DFT results

| Crystal | Symmetry | Case | Method | Result | measured |
|---|---|---|---|---|---|
| hexagonal WTaS4 | #187 | -2% equibiaxial strain in (0001) | PBE+D3(BJ) | lattice constant a 3.163 Å; length of lattice vector c 12.09 Å; mass per unit volume 7.816 g/cc; nearest-neighbor distance averaged over all atoms 2.423 Å; minimum first-shell distance around W 2.408 Å; longest W bond length in the first coordination shell 2.408 Å | - |
| Mg3ZnO4 | P3m1 | -3% biaxial strain in the (11-20) plane | PBEsol | lattice constant a 3.240 Å; length of lattice vector c 9.878 Å; mass per unit volume 3.625 g/cc; nearest-neighbor distance averaged over all atoms 1.961 Å; minimum first-shell distance around O 1.953 Å; longest O bond length in the first coordination shell 1.993 Å | - |
| SrCuFeF6 | P-31c | - | PBE+U | lattice constant a 5.467 Å; length of lattice vector c 10.43 Å | - |
| rhombohedral Ni3CoSi4 | #146 | +3% equibiaxial strain in (0001) | PBE | lattice constant a 6.551 Å; length of lattice vector c 7.514 Å; mass per unit volume 6.196 g/cc; nearest-neighbor distance averaged over all atoms 2.369 Å; minimum first-shell distance around Ni 2.382 Å; longest Ni bond length in the first coordination shell 2.881 Å | - |
| Ge5Si2C | P3m1 | +1.5% uniaxial strain along [11-20] | PBEsol | lattice constant a 3.783 Å; length of lattice vector c 12.51 Å; mass per unit volume 4.575 g/cc; nearest-neighbor distance averaged over all atoms 2.259 Å; minimum first-shell distance around C 2.014 Å; longest C bond length in the first coordination shell 2.278 Å | - |
| monoclinic Ni2CoFeB4 | #6 | -3.6% [100] uniaxial strain | PBE | lattice constant a 3.785 Å; unit-cell edge length b 3.027 Å; length of lattice vector c 5.467 Å; mass per unit volume 7.303 g/cc; nearest-neighbor distance averaged over all atoms 1.926 Å; minimum first-shell distance around B 1.786 Å | - |
| monoclinic ordered Si0.5Ge0.5 | #8 | - | PBEsol | lattice constant a 13.00 Å; unit-cell edge length b 3.921 Å; length of lattice vector c 6.789 Å; mass per unit volume 3.926 g/cc; nearest-neighbor distance averaged over all atoms 2.384 Å; β (conventional cell) 100.0 degrees | - |
| orthorhombic Ti4CN3 | #47 | at 3 GPa | PBEsol | lattice constant a 2.977 Å; unit-cell edge length b 4.209 Å; length of lattice vector c 11.92 Å; mass per unit volume 5.458 g/cc; nearest-neighbor distance averaged over all atoms 2.097 Å; minimum first-shell distance around C 2.091 Å | - |
| Nb3W2Mo | P3m1 | - | PBE | lattice constant a 4.568 Å; length of lattice vector c 5.609 Å; mass per unit volume 12.16 g/cc; nearest-neighbor distance averaged over all atoms 2.787 Å; minimum first-shell distance around W 2.783 Å; longest W bond length in the first coordination shell 2.826 Å | - |
| monoclinic ordered Sn0.25Si0.75O2 | #12 | +1% equibiaxial strain in (100) | r2SCAN | lattice constant a 8.478 Å; unit-cell edge length b 5.722 Å; length of lattice vector c 4.390 Å; mass per unit volume 5.163 g/cc; nearest-neighbor distance averaged over all atoms 1.811 Å; minimum first-shell distance around Si 1.768 Å | - |
| rhombohedral Zn7S4Se3 | #160 | +0.8% equibiaxial strain in (0001) | r2SCAN | lattice constant a 3.925 Å; length of lattice vector c 66.47 Å; mass per unit volume 4.622 g/cc; nearest-neighbor distance averaged over all atoms 2.367 Å; minimum first-shell distance around S 2.330 Å; longest S bond length in the first coordination shell 2.377 Å | - |
| rhombohedral ordered In0.5AlGa0.5S3 | #146 | +2.4% equibiaxial strain in (11-20) | LDA | lattice constant a 6.225 Å; length of lattice vector c 16.93 Å; mass per unit volume 3.862 g/cc; nearest-neighbor distance averaged over all atoms 2.392 Å; minimum first-shell distance around Al 2.355 Å; longest Al bond length in the first coordination shell 2.511 Å | - |
| trigonal SnHfS4 | #164 | -1% [11-20] uniaxial strain | PBE+D3(BJ) | lattice constant a 3.633 Å; length of lattice vector c 11.62 Å; mass per unit volume 5.353 g/cc; nearest-neighbor distance averaged over all atoms 2.554 Å; minimum first-shell distance around S 2.542 Å; longest S bond length in the first coordination shell 2.578 Å | - |
| orthorhombic ordered In0.5Ga0.5As0.5Sb0.5 | #25 | -2.4% [100] uniaxial strain | PBE | lattice constant a 4.256 Å; unit-cell edge length b 4.399 Å; length of lattice vector c 6.292 Å; mass per unit volume 5.375 g/cc; nearest-neighbor distance averaged over all atoms 2.612 Å; minimum first-shell distance around Sb 2.677 Å | - |
| trigonal Bi2SbS3 | #164 | at 1 GPa | LDA | lattice constant a 4.377 Å; length of lattice vector c 8.194 Å; mass per unit volume 7.768 g/cc; nearest-neighbor distance averaged over all atoms 2.863 Å | - |
| orthorhombic CaCsI2Br | #47 | +2% equibiaxial strain in (001) | PBEsol | lattice constant a 4.560 Å; unit-cell edge length b 5.658 Å; length of lattice vector c 8.146 Å; mass per unit volume 4.003 g/cc; nearest-neighbor distance averaged over all atoms 3.200 Å; minimum first-shell distance around Br 2.829 Å | CaCsI2Br (phase not stated): density 3.9 g/cm³ (single crystal, Eu-doped) |
| ordered WSe1.5Te0.5 | - | ultrathin sheet, +1.5% in-plane uniaxial strain perpendicular to the shortest lattice vector | PBEsol | lattice constant a 3.316 Å; unit-cell edge length b 5.831 Å; nearest-neighbor distance averaged over all atoms 2.557 Å; height difference Δz between the highest and lowest atoms 3.538 Å; minimum first-shell distance around W 2.526 Å; longest W bond length in the first coordination shell 2.711 Å | - |
| monoclinic MnCl2 (manganese dichloride) | #12 | -3.6% equibiaxial strain in (001) | rVV10 | lattice constant a 6.153 Å; unit-cell edge length b 3.561 Å; length of lattice vector c 6.287 Å; mass per unit volume 3.211 g/cc; nearest-neighbor distance averaged over all atoms 2.520 Å; minimum first-shell distance around Cl 2.520 Å | unstrained MnCl2 (hexagonal, R-3m): density 2.98 g/cm³ (298 K) |
| monoclinic GeSi2N4 | #6 | +1% equibiaxial strain in (100) | PBEsol | lattice constant a 7.739 Å; unit-cell edge length b 3.007 Å; length of lattice vector c 7.872 Å; mass per unit volume 3.872 g/cc; nearest-neighbor distance averaged over all atoms 1.760 Å; minimum first-shell distance around Si 1.727 Å | - |
| rhombohedral MgGePBi | #160 | - | PBE | lattice constant a 3.614 Å; mass per unit volume 5.312 g/cc; nearest-neighbor distance averaged over all atoms 2.611 Å; minimum first-shell distance around Mg 2.532 Å; longest Mg bond length in the first coordination shell 2.532 Å | - |
| orthorhombic Ru2GdSiC | #63 | - | PBE+U | lattice constant a 3.858 Å; unit-cell edge length b 11.10 Å; length of lattice vector c 7.168 Å | a = 3.83, b = 11.069, c = 7.157 Å (293 K, diffraction, on the paper's own axes) |
| tetragonal Al2BiLaO6 | #123 | - | PBE | lattice constant a 3.804 Å; length of lattice vector c 7.597 Å; mass per unit volume 7.521 g/cc; nearest-neighbor distance averaged over all atoms 2.056 Å | - |
| trigonal InBNP | #156 | - | PBEsol | lattice constant a 3.340 Å; length of lattice vector c 5.677 Å; mass per unit volume 5.167 g/cc; nearest-neighbor distance averaged over all atoms 1.815 Å; minimum first-shell distance around N 1.534 Å; longest N bond length in the first coordination shell 1.534 Å | - |
| monoclinic ordered Sn0.5Ge0.5S0.5Se0.5 | #6 | - | rev-vdW-DF2 | lattice constant a 4.430 Å; unit-cell edge length b 3.934 Å; length of lattice vector c 11.07 Å; mass per unit volume 5.206 g/cc; nearest-neighbor distance averaged over all atoms 2.593 Å; β (conventional cell) 90.08 degrees | - |